Simulation summary

CsAuSe$_{2}$ in P4/mbm (at 2 GPa) was studied in HSE12, where its calculated E$_{gap}$ equals 2.0 eV.
When unstrained CaAl2S4 (Fddd) is measured, the band gap is 4.63 eV (single crystal, 300 K, optical energy gap). CaAl$_{2}$S$_{4}$ in I422 (under uniaxial strain of +0.8% in the [100] direction) was studied in GW (G0W0 from r²SCAN), where its calculated E$_{gap}$ equals 5.4 eV.
Within sX-LDA, SbInF$_{6}$ in R$\bar{3}$ (remark: doubtful: it relaxed to a cell whose proportions differ from the given one's by over 8%) is found to have a calculated E$_{gap}$ of 3.9 eV.
CuOI in Pna2$_{1}$ was studied in HSE06+D3(BJ), where its calculated E$_{gap}$ equals 0.3 eV.
TaIr$_{3}$ in I4/mmm was studied in hybrid DFT (HSE06), where its calculated E$_{gap}$ equals 0.0 eV.
BaCF in C2/m was studied in r²SCANh, where its calculated E$_{gap}$ equals 4.4 eV.
Within MS-PBEl, VCu$_{2}$Ge in I4/mmm (+2% [110] uniaxial strain, lateral dimensions fixed) is found to have a calculated E$_{gap}$ of 0.0 eV.
Mg2TlSbN4 in Pmn21 (on the lattice of Mg2InSbN4) was studied in GW (G0W0 from PBEsol), where its calculated E$_{gap}$ equals 1.5 eV.